Calculated properties

## C$_{2}$Ca in No. 139
an optimally tuned hybrid results
calculated band gap E$_{g}$: 3.8 eV

## FeZn in P4/mmm
r2SCAN results
calculated band gap E$_{g}$: 0.0 eV

## Hf$_{3}$O$_{8}$Ti in No. 2
HSE06 results
calculated band gap E$_{g}$: 4.6 eV

## C$_{5}$Y$_{4}$ in No. 55
r2SCAN+rVV10 results
calculated band gap E$_{g}$: 0.0 eV

## orthorhombic LaO$_{3}$Sc in No. 62
DD-RSH-CAM with spin-orbit coupling results
calculated band gap E$_{g}$: 7.2 eV
lab value: band gap = 6.0 eV (onset of optical conductivity)

## La2O2Se in P-3m1
HSE06 results
calculated band gap E$_{g}$: 3.4 eV

## Aurivillius-phase Bi$_{2}$CaO$_{9}$Ta$_{2}$ in No. 36
r2SCAN results
calculated band gap E$_{g}$: 3.4 eV

## Ba3In2O5Cl2 in I4/mmm
r2SCAN results
calculated band gap E$_{g}$: 2.2 eV

## As$_{2}$O$_{8}$Sr$_{3}$ in No. 166
G0W0 with spin-orbit coupling results
calculated band gap E$_{g}$: 7.3 eV

## CrO3 in Ama2
HSE06 results
calculated band gap E$_{g}$: 3.4 eV
lab value: optical gap = 2.0 eV (crystalline)

## rock-salt VC in Fm-3m
r2SCAN results
calculated band gap E$_{g}$: 0.0 eV
lab value: band gap = 0 eV (NaCl type, a metal, no gap)

## AlBaF$_{6}$Li in No. 14
G0W0 with spin-orbit coupling results
calculated band gap E$_{g}$: 12.4 eV